Simulation summary

At the LDA level, N1 Nb1 O2 Sr1 (I4cm) shows a volume of 12.8 Å^3/atom. According to rigid-ion Morse (force field), ordered Mg$_{0.75}$Zn$_{0.25}$O (Imm2) has a volume of 11.2 Å^3/atom. At the SevenNet-0 (machine-learned potential) level, La3 N3 Ni2 P2 (I4/mmm) shows a volume of 15.3 Å^3/atom. According to r2SCAN+SOC, Sc3AgIn2 (P4/mmm) has a volume of 21.6 Å^3/atom. According to r2SCAN+D3(BJ)-ATM, OsO2Cl2 (I4/mmm) has a volume of 19.3 Å^3/atom. According to PBEsol, Cu3 Eu2 Ga4 Zn1 (Cm) has a volume of 17.7 Å^3/atom. At the PBEsol level, Au1 Cu3 In5 Sn3 (Cm) shows a volume of 21.6 Å^3/atom. At the PBEsol level, ordered In$_{0.5}$Ga$_{0.5}$Te$_{0.25}$S$_{0.75}$ (Fmm2) shows a volume of 24.1 Å^3/atom. According to r2SCAN, Ga2 Ni1 Y1 (Cmcm) has a volume of 17.1 Å^3/atom. Experimentally, it has a volume of 17.18 Å³/atom (diffraction). At the MACE-MPA-0 (machine-learned potential) level, Sc3Zn7Ga2 (C2/m) shows a volume of 16.6 Å^3/atom. At the r2SCAN+SOC level, rock-salt PbSe (Fm-3m) shows a volume of 29.3 Å^3/atom. Measurements on it find a volume of 28.71 Å³/atom (diffraction). According to PET-MAD-S 1.6 (machine-learned potential), ordered Ba$_{0.5}$Sr$_{0.5}$CdSbBr (P2/m) has a volume of 33.9 Å^3/atom.